Computed values

Q: What does HSE give for HfZrZn (No. 194)?
A: The average volume per atom is 20.0 Å^3/atom.

Q: What does r2SCAN+D4 give for zinc-blende CdTe (F-43m) (+4.5% uniaxial strain along [110])?
A: The average volume per atom is 35.2 Å^3/atom.
When unstrained CdTe (F-43m) is measured, the volume is 34.01 Å³/atom (diffraction).

Task: estimate the HSE result for LaAuGa6 (No. 123) (at 15 GPa).
Answer: average volume per atom 17.3 Å^3/atom

Q: What does BEEF-vdW give for VAsO5 (No. 129)?
A: The average volume per atom is 14.0 Å^3/atom.
As measured, VAsO5 (P21/c) has a volume of 11.92 Å³/atom (298 K, diffraction).

Q: What does r²SCAN give for Ga5N3As2 (No. 160) (at 5 GPa)?
A: The average volume per atom is 14.8 Å^3/atom.

Q: What does MEAM (force field) give for δ-Pd2Al3 (at 3 GPa)?
A: The average volume per atom is 14.5 Å^3/atom.

Q: What does GGA-PBEsol give for CaMo2O5 (No. 11)?
A: The average volume per atom is 12.7 Å^3/atom.

Q: What does rigid-ion Morse (force field) give for MgO (No. 225) (+0.75% axial strain in the [111] direction)?
A: The average volume per atom is 9.6 Å^3/atom.
In experiments on unstrained MgO (Fm-3m), the volume is 9.34 Å³/atom (diffraction).